Simulation summary

With r²SCAN, we obtain for Mn<sub>2</sub>FeGa<sub>2</sub>Al (Cmmm) a volume per atom of 13.6 Å³ per atom. With r2SCAN+rVV10, we obtain for La5Ni3Ga2Si3BrF (R3m) a volume per atom of 21.9 Å³ per atom. Calculations on Cs<sub>2</sub>Rb<sub>3</sub>Sr<sub>2</sub>Ta<sub>2</sub>O<sub>8</sub>F<sub>3</sub> (C2) with r²SCAN yield a volume per atom of 23.9 Å³ per atom. Calculations on Ti<sub>4</sub>Ge<sub>2</sub>N<sub>3</sub> (R-3m) with r²SCAN yield a volume per atom of 11.9 Å³ per atom. Calculations on Ti4N5H (I4) with r²SCAN yield a volume per atom of 9.3 Å³ per atom. With r²SCAN, we obtain for Sr<sub>4</sub>Ru<sub>7</sub>Sb<sub>8</sub> (Pmma) a volume per atom of 23.6 Å³ per atom. Calculations on anti-Ruddlesden-Popper Ca<sub>4</sub>P<sub>2</sub>O with r2SCAN+rVV10 yield a volume per atom of 21.4 Å³ per atom. With HSE06, we obtain for LuY<sub>3</sub>O<sub>6</sub> (R-3) a volume per atom of 14.7 Å³ per atom. With r²SCAN, we obtain for Pr<sub>3</sub>Ni<sub>3</sub>Sb<sub>4</sub> (I-43d) a volume per atom of 22.8 Å³ per atom. With r²SCAN, we obtain for RhIrO4 (Cmmm) a volume per atom of 10.5 Å³ per atom. With r²SCAN, we obtain for YCo<sub>4</sub>Al (Cmmm) a volume per atom of 14.6 Å³ per atom. With LDA, we obtain for WC-type VN a volume per atom of 8.2 Å³ per atom. Experimentally, VN (Fm-3m) has a volume of 8.82 Å³/atom (293 K, diffraction).